DFT results

r²SCAN+rVV10 predicts that ordered InSe0.5S0.5 (R3m) has a bulk modulus B of 30 GPa. HSE predicts that Cd3I5 (P-3m1) has a calculated energy band gap of 2.62 eV. r²SCAN gives the (017) surface of Y3Ge8 (Immm) a work function Φ of 3.92 eV. HSEsol gives cubic Ag2MoO4 a formation energy from the elements of -1.17 eV atom⁻¹. Measurements on Ag2MoO4 (Fd-3m) find a formation enthalpy of -838.2 kJ/mol (powder, 298.15 K, solution calorimetry). HSE gives beta-B4O7Sn a cell volume per atom of 8.5 Å³/atom. r²SCAN+rVV10 predicts that Nb2O10Sr5 (P21) has an energy relative to competing phases of 44 meV atom⁻¹. r²SCAN+rVV10 gives Sr4Bi2ScAlO12 (P-1) a shear modulus of 79 GPa and an elastic modulus (E) of 202 GPa. HSE predicts that BiF6In (Pmc21) has a calculated energy band gap of 4.81 eV. r²SCAN predicts that ordered Hf0.2Ti0.8N(112) (I4/mmm) has a surface energy of 1.72 J m-2. r²SCAN predicts that CuRh2S2Se2 (F-43m) has a shear modulus of 23 GPa and an elastic modulus (E) of 64 GPa. r²SCAN gives F6K3Lu(110) (Ia-3) a surface energy of 0.40 J m-2. r²SCAN predicts that Cr4AlB5 (Amm2) has a formation energy from the elements of -0.39 eV atom⁻¹. r²SCAN predicts that MgRu4Os2Al2Si7 (P-1) has an energy relative to competing phases of -9 meV atom⁻¹ and a cohesive energy of 5.80 eV atom⁻¹. r²SCAN gives CsHf4O7N (C2/c) a bulk modulus B of 55 GPa. GGA-PBEsol predicts that CLu2SiY (Cmcm) (remark: the magnetic order is undecided) has a net magnetic moment μ of 0.14 Bohr magnetons per atom. r²SCAN predicts that CrAl3C3 (P63/mmc) has a largest local moment of 2.54 μ_B, a μ_0M_s of 0.00 T and a magnetic energy difference ΔE = E_other − EFM (lowest-energy other order) of -88 meV per magnetic atom.